Calculations on AlZn₂CaSi (I4̄m2) with DFT (r2SCAN) yield a plasma energy of 5.13 eV, a √⟨v_F²⟩ of 10.4 ×10⁵ m/s, an interconnect figure of merit ρλ of 20.7 ×10⁻¹⁶ Ω m², a smallest principal plasma frequency of 1.90 eV, a maximum plasma energy ħω_p of 6.14 eV and an electrical resistivity times electron mean free path (ρ·λ) for transport along the best axis of 14.6 ×10⁻¹⁶ Ω m². Calculations on cadmium orthoborate (Cd₃(BO₃)₂) (P1̄) with DFT (r2SCAN) yield a ΔE_hull of 0.0 meV/atom, a cohesive energy (E_coh) of 4.88 eV per atom and a mass density of 5.61 g/cm3. With DFT (r2SCAN), we obtain for In₂Ag₅ (C2/c) an average QTAIM charge of Ag of -0.11 e and an average QTAIM charge of In of 0.28 e. With r2SCAN+rVV10, we obtain for Bi₂Te₇Cl₈ (P1̄) an average volume per atom of 30 A^3/atom. In experiments on it, the volume is 30.56 Å³/atom (diffraction). With DFT (r2SCAN), we obtain for BiGa₂Hf₅ (I4/mcm) an E_form of -0.4 eV per atom. Calculations on Cr₂Ga₃Y₃O₁₂ (Ia3̄d) with r2SCAN+U shifted to the HSE06 gap yield a photon energy hν at the 10 per micron onset of direct absorption of 6.27 eV, an α_dir(589 nm) of 0.00 per μm and a limiting efficiency of a 0.5-micrometre-thick solar cell based on the direct absorption spectrum of 0.0 %. With DFT (r2SCAN), we obtain for RuTa₃Hf₂ (P6₃/mmc) a magnitude of C_Q(Ta) of 607 MHz, a position of the highest-frequency peak in the tantalum NQR spectrum of 126 MHz, an electric field gradient V_zz at Ru of 4.83 ×10²¹ V/m², a Ru-site field-gradient asymmetry parameter of 0.00, a magnitude of C_Q(Ru) of 53.7 MHz and a position of the highest-frequency peak in the ruthenium NQR spectrum of 16.1 MHz. Calculations on ScMgCsTe₃ (Cmcm) with r2SCAN+rVV10 yield an electric field gradient V_zz at Cs of 4.62 ×10²¹ V/m², a Cs-site field-gradient asymmetry parameter of 0.07, a magnitude of C_Q(Cs) of 0.383 MHz, a position of the highest-frequency peak in the cesium NQR spectrum of 0.082 MHz, an electric field gradient V_zz at Mg of -0.67 ×10²¹ V/m² and a Mg-site field-gradient asymmetry parameter of 0.28. With DFT (r2SCAN), we obtain for Co2RhIr9 (P4/mmm) a mean atoms-in-molecules (AIM) basin volume for Co of 9.3 Å^3, a mean atoms-in-molecules (AIM) basin volume for Rh of 12.5 Å^3 and a mean atoms-in-molecules (AIM) basin volume for Ir of 14.8 Å^3. With r2SCAN+rVV10, we obtain for SnAgK₂Br₆ (I4/m) a mean atoms-in-molecules (AIM) basin volume for K of 24.5 Å^3, a mean atoms-in-molecules (AIM) basin volume for Ag of 18.5 Å^3, a mean atoms-in-molecules (AIM) basin volume for Sn of 18.5 Å^3 and a mean atoms-in-molecules (AIM) basin volume for Br of 38.6 Å^3. With DFT (r2SCAN), we obtain for SnPdBa (P2₁/c) a barium 5d density of states at the Fermi energy per eV per barium atom of 0.19, a palladium 4d density of states at the Fermi energy per eV per palladium atom of 0.10, a tin 5s density of states at the Fermi energy per eV per tin atom of 0.023 and a tin 5p density of states at the Fermi energy per eV per tin atom of 0.29. Calculations on Pt₂Te (Cmcm) with r2SCAN+rVV10 yield a worst-axis ρ_0λ of 26.5 ×10⁻¹⁶ Ω m².